Hg1 O1 (R3m), lattice fixed to that of CdO by r2SCAN => average nearest-neighbour interatomic distance 2.190 angstrom, ⟨d$_{NN}$⟩ (Hg site, 4-fold coordination) 2.207 angstrom
Ba2CN2I2 (C2/m) by PET-OMAD-S (machine-learned potential) (remark: without LO-TO splitting) => maximum zone-center phonon frequency (no LO-TO splitting) 1941 1/cm
As1 In1 S4 Zn1 (Imma) by r2SCAN => mean atomic volume 21.0 A^3/atom
Co3 Fe2 Mn1 (P4/mmm) by MEAM (force field) => compression modulus 200 GPa
S1 Se1 Ta1 (P2/m), lattice fixed to that of PtSeS by r²SCAN+rVV10 => N(E) within ~0.4 eV of E$_{F}$ 0.601 states/eV per atom
Ca3 O1 Si1 (Imma), (001) in-plane biaxial strain of +2% by optPBE-vdW => mean atomic volume 21.7 A^3/atom [lab value: unstrained Ca3 O1 Si1 (Pnma): volume = 20.98 Å³/atom (diffraction)]
Pd2 Ti1 (I4/mmm), +3% strain applied along the [100] axis by HSE06 (remark: doubtful) => ΔE vs. the undeformed cell -5.353 meV atom⁻¹
Ta2WRu (F-43m) by r2SCAN => crystallographic density D$_{x}$ 16.56 g/cm^3, average nearest-neighbour interatomic distance 2.762 angstrom, unit-cell edge length a 6.378 angstrom, ⟨d$_{NN}$⟩ (Ru site, 8-fold coordination) 2.762 angstrom
Hg6 S1 Se2 Te3 (P3m1) by PBEsol => mean atomic volume 31.0 A^3/atom
Al2 In3 P4 Sb1 (Imm2), -1.6% strain applied along the [100] axis by DD-r²SCANH => calculated minimum direct band gap 1.432 eV
Al1 Cu1 Mg2 Se4 (I$\bar{4}$2m) by SOGGA => mean atomic volume 23.5 A^3/atom
delafossite CuGaO2 (R-3m), -0.5% biaxial strain in the (10-10) plane by LDA (remark: without LO-TO splitting) => maximum zone-center phonon frequency (no LO-TO splitting) 749 1/cm [lab value: unstrained CuGaO2 (rhombohedral delafossite, R-3m): highest zone-centre phonon = 729 cm⁻¹ (Raman spectroscopy)]
Cd5 S1 Se3 Te1 (R3m), +1.2% strain applied along the [11$\bar{2}$0] axis by r2SCAN (remark: without LO-TO splitting) => maximum zone-center phonon frequency (no LO-TO splitting) 274 1/cm
BeCu2BrCl3 (Cm), -1.6% biaxial strain in the (010) plane by PBEsol => mean atomic volume 20.0 A^3/atom
Ta3Co2Cu (P-3m1) by HSE06 => calculated VBM–CBM gap 0.00 eV
weberite-type La$_{3}$TaO$_{7}$, +1% strain applied along the [100] axis by evGW0@r²SCAN => calculated minimum direct band gap 5.729 eV [lab value: unstrained La3TaO7 (orthorhombic weberite, Cmcm): band gap = 4.6 eV]